Compound, Symmetry, Case, experiment, Method, Remark, Result
ordered Sn0.0625Ge0.0625Si0.875, "P-42m, no. 111", "neutral tin self-interstitial (Sn_i), 32-atom supercell, referenced to the pure elements", -, r²SCAN, doubtful: it includes the strain energy of another functional's geometry, formation energy E_f 4.67 eV
Bi2O2BrCl, "Imma, no. 74", -, -, PBE+D3(BJ), -, formation energy per atom -1.35 eV per atom
Al2B3N5, C2, "(100) surface, 9.4 Å film", -, PBEsol, -, E_vac − E_VBM 5.65 eV
Bi2ScSbTe6, "Cm, no. 8", "neutral bismuth self-interstitial (Bi_i), 30-atom simulation cell", -, LDA, -, calculated widest band gap in the vicinity of the Fermi level 0.220 eV; calculated ε(lowest unoccupied) − ε(highest occupied) 0.000 eV
AgCaAs, "P-62m, no. 189", -, volume = 21.32 Å³/atom (diffraction), PBEsol, -, cell volume per atom 20.6 Å³ per atom
Co2BeSi(110) surface, "Fm-3m, no. 225", film thickness 7.5 Å, -, PBEsol, -, density of electronic states g(E) within roughly 0.2 eV on either side of the Fermi level 0.628 states/eV per atom
AlCuTe2, "R-3m, no. 166", -, -, PBE+D3(BJ), -, density of electronic states g(E) within roughly 0.4 eV on either side of the Fermi level 0.392 states/eV per atom
NiFe2CrTi4(11-20) surface, "R3m, no. 160", film thickness 10.6 Å, -, PET-OMat-S (machine-learned potential), -, E_surf 2.12 J/m^2
cotunnite-type PbF2(010) surface, -, film thickness 3.9 Å, -, r²SCAN, doubtful: it includes the strain energy of another functional's geometry, E_surf 0.27 J/m^2
Ga5As4Sb, Cm, "(010) surface, 8.3 Å film", -, PBE, -, E_vac − E_VBM 4.88 eV
SrIr2, Fd-3m, "Ru substituting for Ir, 1 in 16", -, PBEsol, -, a-axis lattice constant 7.655 Å; mean dopant-site bond length (CN = 6) 2.684 Å; relative change in volume per atom 0.298 %
AlBN2(11-20) surface, "P3m1, no. 156", film thickness 5.7 Å, -, HSE06, -, E_vac − E_VBM 5.84 eV